Simulation summary

Within r2SCAN0, Hf3Si2 (P4/mbm) is found to have a formation energy of -0.90 eV per atom.
Within rVV10, Cu6Sn5 (C2/c) is found to have a lattice constant a of 11.222 Å, a lattice constant b of 7.442 Å, a lattice constant c of 10.058 Å and a cell angle β of 98.58 degrees. When Cu6Sn5 (C2/c) is measured, a = 11.022, b = 7.282, c = 9.827 Å (on the paper's own axes).
Within revTPSS, B1 silver monobromide is found to have a TO phonon at Γ of 86.8 cm⁻¹. As measured, AgBr (Fm-3m) has a zone-centre TO phonon of 2.37 THz (NaCl structure).
Sr2SnS3F2 (Pnma) (geometry optimized with r2SCAN) was studied in G₀W₀@HSE06, where its calculated least direct gap equals 4.18 eV.
Within PBEsol, rock-salt strontium monoxide is found to have an elastic constant C33 of 184 GPa, an elastic constant C44 of 54.8 GPa and an elastic constant C66 of 54.8 GPa. When it is measured, the C44 is 56 GPa (NaCl type, single crystal, 298 K, adiabatic).
Within HSE06, rock-salt calcium monoselenide is found to have a volume of 26.2 Å³ per atom.
K3Ta2AsSe11 (Cc) was studied in PBE+D3, where its lattice constant a equals 14.828 Å, its lattice constant b equals 12.768 Å, its lattice constant c equals 9.812 Å and its cell angle β equals 100.16 degrees.
Within r²SCAN, lutetium nickel borocarbide (LuNi2B2C) (I4/mmm) is found to have an elastic constant C11 of 306 GPa and an elastic constant C33 of 334 GPa. Measurements on it find a C11 of 293.9 GPa (77 K, ultrasonic phase method) and a C33 of 306.8 GPa (77 K, ultrasonic phase method).
C15 ZrZn2 (Fd-3m) was studied in optB86b-vdW, where its longitudinal speed of sound equals 5.11 km/s, its transverse speed of sound equals 2.87 km/s and its Debye temperature equals 374 K. Experiment gives it a Debye temperature of 327 K (cubic Laves, MgCu2 type, calorimetric, low-temperature heat capacity).
Within HSE06, Na3MoO4Cl (P4/nmm) (on the r2SCAN structure) is found to have a calculated band gap of 5.88 eV.
Cs2Ba3(P2O7)2 (P212121) (geometry optimized with r2SCAN) was studied in DD-r2SCANH with r2SCAN's spin-orbit coupling, where its calculated band gap equals 8.84 eV.
Ag2CrO4 (Pnma) (on the r2SCAN structure) was studied in TASK, where its calculated band gap equals 1.58 eV. Measurements on it find a band gap of 1.75 eV.
Within OFR2, TmZn (Pm-3m) is found to have a volume of 20.7 Å³ per atom. When it is measured, the volume is 21.70 Å³/atom (diffraction).
Within revTPSS, C15 LaPt2 (Fd-3m) is found to have a volume of 19.4 Å³ per atom. In the lab, it shows a volume of 19.58 Å³/atom (diffraction).
Within LDA, perovskite praseodymium scandium oxide (remark: 4f levels left out) is found to have a calculated least direct gap of 4.33 eV. When it is measured, the band gap is 4.74 eV.
Within G₀W₀@r2SCAN, Ba3Ho2P4S16 (Pbcn) (on the r2SCAN structure) (remark: 4f levels left out) is found to have a calculated band gap of 4.14 eV.
kamiokite (Fe2Mo3O8) was studied in r²SCAN, where its volume equals 11.0 Å³ per atom. Measurements on Fe2Mo3O8 (P63mc) find a volume of 11.16 Å³/atom (diffraction).
Within BLYP, Cu2O(SO4) (C2/m) (remark: in its own antiferromagnetic order) is found to have a magnetic moment of 0.00 μB per atom. In experiments on CuS0.5O2.5 (alloy, C2/m), the saturation moment per atom is 0.0575 μB (along b, 1.5 K, neutron diffraction).
Within optB86b-vdW, CsCl-type HfRu is found to have a magnetic moment of 0.00 μB per atom.
spinel cadmium thiochromite was studied in rVV10, where its lattice constant a equals 10.357 Å. Measurements on it find a = 10.19 Å (spinel).
Within DD-r2SCANH with spin-orbit coupling, Tl6SI4 (P4/mnc) (on the r2SCAN+rVV10 structure) is found to have a calculated least direct gap of 2.18 eV. In the lab, Tl6SI4 (P4/mnc) shows a band gap of 2.04 eV.
orthorhombic potassium tetrathioantimonate was studied in AM05 (remark: without LO-TO splitting), where its highest zone-center phonon equals 372 cm⁻¹. In the lab, it shows a highest zone-centre phonon of 390 cm⁻¹ (powder, Raman).
ZnSnSb2 (I-42d) was studied in B3LYP, where its volume equals 33.3 Å³ per atom.
Mo2N (I41/amd) was studied in revPBE, where its volume equals 12.2 Å³ per atom. Experimentally, it has a volume of 11.76 Å³/atom (diffraction).
Within BEEF-vdW, LaAuSb2 (P4/nmm) is found to have a formation energy of -0.75 eV per atom.
Within BEEF-vdW, Be3Al2Si6O18 beryl is found to have a calculated least direct gap of 5.09 eV. When Be3Al2Si6O18 (P6/mcc) is measured, the band gap is 8.9 eV (single crystal, 300 K, estimate from VUV reflection and luminescence excitation spectra).
wurtz-stannite Cu2CdSiS4 was studied in AM05, where its lattice constant a equals 7.560 Å, its lattice constant b equals 6.412 Å and its lattice constant c equals 6.199 Å. In the lab, it shows a = 7.609, b = 6.481, c = 6.249 Å (single crystal, 296 K, single-crystal XRD, on the paper's own axes).
A15 V3Ir (Pm-3n) was studied in OFR2, where its lattice constant a equals 4.739 Å. In experiments on it, a = 4.788 Å (A15).
CdI2-type manganous iodide was studied in r2SCAN0, where its formation energy equals -1.08 eV per atom. As measured, it has a formation enthalpy of -58 kcal/mol (298 K).
B2 ScIr (Pm-3m) was studied in r2SCAN, corrected for spin-orbit coupling, where its formation energy equals -1.10 eV per atom. Experiment gives it a formation enthalpy of -180 kJ/mol, or -0.93 eV per atom (give or take 0.031, by direct synthesis calorimetry).
Within revPBE, B2 cobalt monoaluminide is found to have a lattice constant a of 2.868 Å. When CoAl (Pm-3m) is measured, a = 2.863 Å (B2).
kagome-staircase nickel orthovanadate was studied in r²SCAN, where its volume equals 10.5 Å³ per atom. Experimentally, it has a volume of 10.74 Å³/atom (diffraction).